Simulation summary

Formula; Space group; System; Method; Calculated widest gap near the Fermi level [eV]; Calculated gap between filled and empty levels [eV]; experiment
LaVO₄; P2₁/c; phosphorus at the vanadium position (P_V), 12.5% P; B1WC; 5.125; 5.125; undoped LaVO4 (monoclinic monazite, P21/c): band gap = 3.5 eV (powder)
CaTiO3; R-3; neutral O interstitial, 40-atom cell; r²SCAN; 3.691; 3.691; undoped CaTiO3 (Pnma): band gap = 3.51 eV (powder, 295 K, UV-vis)